{"compound": "NbZrC2", "space_group": "P6_3/mmc", "method": "linear response in PBEsol", "electron-phonon coupling constant λ": 1.16}
{"compound": "TlAsS2", "space_group": "R-3", "method": "HSE06 with spin-orbit coupling", "computed energy gap [eV]": 1.99, "experiment": "TlAsS2 (lorandite, P21/c): band gap 2.25 eV (single crystal, polarized optical spectroscopy)"}
{"compound": "Ga2BaTe4", "space_group": "Cccm", "method": "hybrid DFT (HSE06)", "computed energy gap [eV]": 1.34}
{"compound": "Pb2Rb2Si4O11", "space_group": "C2", "method": "DFT (r2SCAN)", "formation energy [eV per atom]": -2.53}
{"compound": "RaTeI", "space_group": "Pnma", "method": "r2SCAN+rVV10 with independent particles and HSE06's gap, at long wavelengths", "Δn(ω→0) in the IPA": 0.929, "long-wavelength refractive index (IPA)": 2.74}
{"compound": "CuSr", "space_group": "P6_3/mmc", "method": "r2SCAN, for the best-conducting or the mean polarisation", "lowest plasmon energy (best-conducting or mean polarization) [eV]": 5.75}
{"compound": "ThPd", "space_group": "Cmcm", "method": "DFT (r2SCAN)", "smallest unscreened plasma frequency for any polarisation direction [eV]": 4.12, "ω_p (maximum over directions) [eV]": 4.54, "rms Fermi velocity [10⁵ m/s]": 4.84, "ρλ product [10⁻¹⁶ Ω m²]": 14.2, "ρ × λ (best axis) [10⁻¹⁶ Ω m²]": 12.3, "ρ_0λ along the worst transport axis [10⁻¹⁶ Ω m²]": 16.4}
{"compound": "TlYO", "space_group": "P4/nmm", "method": "r2SCAN+rVV10", "formation energy [eV per atom]": -2.31}
{"compound": "SnSe", "space_group": "P2_1/m", "method": "vdW-DF-cx", "cell volume per atom [Å^3/atom]": 26.0, "experiment": "SnSe (Fm-3m): volume 27.27 Å³/atom (diffraction)"}
{"compound": "K3TlF4", "space_group": "R3m", "method": "DFT (r2SCAN)", "formation energy [eV per atom]": -2.65}
{"compound": "Ta2MgO3N2", "space_group": "C2/m", "method": "an independent-particle absorption spectrum (r2SCAN, shifted to HSE06's gap)", "optical birefringence at 589 nm": 0.674, "589 nm refractive index": 2.59, "computed absorption onset relative to the band gap [eV]": 0.08}
{"compound": "BaNb6O16", "space_group": "Amm2", "method": "an independent-particle absorption spectrum (r2SCAN, shifted to HSE06's gap)", "optical birefringence at 589 nm": 0.354, "589 nm refractive index": 2.40, "computed absorption onset relative to the band gap [eV]": 0.79}
{"compound": "RbH", "space_group": "Pm-3m", "method": "r2SCAN+rVV10", "DOS effective mass of electrons m_de [mₑ]": 0.88, "lightest principal electron mass [mₑ]": 0.41, "maximum directional electron effective mass [mₑ]": 0.41, "CB to CB+1 separation ΔE at the CBM k-point [eV]": 2.93, "DOS effective mass m_d* for holes [mₑ]": 0.53, "effective hole mass m_h* along the direction of smallest mass [mₑ]": 0.55}
{"compound": "SnZrSe2S2", "space_group": "P-3m1", "method": "r2SCAN+rVV10", "formation energy [eV per atom]": -1.11}
{"compound": "YbCaN", "space_group": "P3m1", "method": "r2SCAN+rVV10", "formation energy [eV per atom]": -1.06}
{"compound": "SnSrS2", "space_group": "R-3m", "method": "DFT (r2SCAN)", "computed smallest valence-to-conduction band separation at the same k-point [eV]": 1.59}
{"compound": "Rb2PbO2", "space_group": "P-1", "method": "r2SCAN+rVV10", "cell volume per atom [Å^3/atom]": 24.4}
{"compound": "RbTlSrCr2O8", "space_group": "R3m", "method": "r2SCAN+rVV10", "cell volume per atom [Å^3/atom]": 15.5}
{"compound": "TlGaS2O8", "space_group": "P321", "method": "hybrid DFT (HSE06)", "computed smallest valence-to-conduction band separation at the same k-point [eV]": 6.59}
{"compound": "Ac2ZnO4", "space_group": "I4/mmm", "method": "hybrid DFT (HSE06)", "computed smallest valence-to-conduction band separation at the same k-point [eV]": 4.32}
{"compound": "Sn4AuK3", "space_group": "Pmmn", "method": "r2SCAN+rVV10", "remark": "or more", "hole effective mass in the heaviest direction [mₑ]": 50}
{"compound": "K2S2O7", "space_group": "C2/c", "method": "DFT (r2SCAN)", "cell volume per atom [Å^3/atom]": 14.9, "experiment": "volume 14.95 Å³/atom (diffraction)"}
{"compound": "VSeS3", "space_group": "P-1", "method": "r2SCAN+rVV10", "net magnetization [μB/atom]": 0.00}
{"compound": "In5Sb", "space_group": "P-42m", "method": "r2SCAN+rVV10", "net magnetization [μB/atom]": 0.00}